When MnNiZn$_{6}$ in I4/mmm, no. 139 (at a pressure of 3 GPa) is calculated with r2SCAN, the magnetic moment per atom is 0.00 μB/atom. We ran mBJ on ordered Ga$_{0.25}$Al$_{0.75}$As in R3m, no. 160 (under biaxial strain of -2% in the (0001) plane) and found that its calculated VBM–CBM gap is 1.91 eV. Experiment gives unstrained Ga0.25Al0.75As (alloy, F-43m) a band gap of 2.0 eV (300 K, indirect, Schottky barrier photoresponse). When GaSF in P3m1, no. 156 (at a pressure of 0.5 GPa) is calculated with LDA, the electron effective mass is 0.26 mₑ. When AgCu2Cl4 in P-42m (at 4 GPa) is calculated with PBEsol+DMFT, the largest paramagnetic-state d-shell local moment at long times is 0.007 μ_B, the max. instantaneous d moment is 0.169 μ_B and the quasiparticle mass enhancement is 1.000. We ran PBEsol on InAl$_{2}$N$_{2}$Sb in Cm, no. 8 (remark: without LO-TO splitting) and found that its maximum zone-center phonon frequency (no LO-TO splitting) is 806 1/cm. When ZrNb$_{2}$Ti$_{3}$Ge$_{2}$Si in Amm2, no. 38 (under biaxial strain of +2.4% in the (010) plane) is calculated with PBEsol, the mean density of states in a window of roughly ±0.2 eV centred on E$_{F}$ is 0.350 states/eV per atom, the E$_{strained}$ − E$_{unstrained}$ is 16.58 meV/atom and the average in-plane normal stress (+ tensile, − compressive) is 6.545 GPa. When MnP-type PdSn is calculated with LAK, the mean density of states in a window of roughly ±0.2 eV centred on E$_{F}$ is 0.223 states/eV per atom. When FeSi-type RuSi in P2$_{1}$3, no. 198 (biaxially strained by +1.5% in the (111) plane, cell otherwise fixed) is calculated with HISS, the calculated minimum direct energy gap is 1.086 eV. In experiments on unstrained RuSi (P213), the band gap is 0.31 eV (activated resistivity).